Calculations on SrPbSn2O6 [I-42m] (+3% biaxial strain in the (100) plane, other dimensions held) with WC yield a me* of 0.44 mₑ.
Calculations on trigonal Ba3CoV2O9 [#164] (in the Ba3CoNb2O9 lattice) with r2SCAN meta-GGA yield a mean NN distance of 2.102 angstrom and an average distance from the V site to its 6 nearest neighbors of 1.965 angstrom.
Calculations on cubic Pb2SnTiO6 [#225] with DFT-LDA yield a me* of 0.29 mₑ.
With PET-MAD-S 1.6 (machine-learned potential), we obtain for rhombohedral CsCuF6 [#148] a Voigt–Reuss–Hill shear modulus of 3.76 GPa, a VRH-averaged elastic modulus E of 10.19 GPa, a C11 of 26.69 GPa, a C12 of 7.08 GPa, a C13 of 3.39 GPa and a C33 of 25.34 GPa.
Calculations on rhombohedral Cd7HgS7Se [#160] with DFT (PBEsol) yield an atomic volume of 25 Å3/atom.
With r2SCAN meta-GGA, we obtain for trigonal MgCeNi2P2 [#164] a min. optical phonon freq. at Γ (imag. as negative) of 74.97 cm^-1.
With r2SCAN meta-GGA, we obtain for trigonal SrPbTeO6 [#149] an atomic volume of 15 Å3/atom.
Calculations on trigonal Co2NiCu3 [#156] with EAM (force field) yield a min. optical phonon freq. at Γ (imag. as negative) of 55.99 cm^-1.
Calculations on monoclinic C12H30I4N2 [#12] with HISS+SOC (remark: doubtful) yield a me* of 2.59 mₑ.
With DFT (PBEsol), we obtain for In3Al2Sb4As [Imm2] a formation energy per atom of -0.1 eV atom⁻¹.
Calculations on cubic VNiCoGa [#216] with PBEsol+DMFT yield a largest long-lived d-shell local moment in the paramagnetic state of 0.483 μ_B, a highest instantaneous on-site magnetic moment of the d electrons of 1.892 μ_B and a QP mass enhancement of 1.651.
With PET-MAD-S 1.6 (machine-learned potential), we obtain for rhombohedral LiBi2NbO6 [#146] (R3 chemical order, 71% hetero-pairs) (remark: doubtful: a label or description may not fit the structure that was computed) an atomic volume of 13 Å3/atom.
Calculations on Cu2HgSnS4 [I-42m] (-4.5% uniaxial strain along [100], other dimensions held) with GAM yield a strain energy of 11.09 meV per atom and a uniaxial stress (tension positive) of -3.361 GPa.
Calculations on monoclinic CaNaAuGeS4 [#5] with r2SCAN meta-GGA yield a formation energy per atom of -1.0 eV atom⁻¹.
Calculations on LaNi2AsN [Cmcm] (+3% shear strain between [001] and [010]) with LDA (VWN) yield an average DOS within approximately ±0.2 eV of the Fermi level of 0.709 states/eV per atom.
With PET-OMAD-S (machine-learned potential), we obtain for tetragonal Bi2GeTe4 [#119] a formation energy per atom of -0.1 eV atom⁻¹. In the lab, Bi2GeTe4 (alloy, R-3m) shows a formation enthalpy of -114 kJ/mol, or -0.1688 eV/atom (quantitative DTA).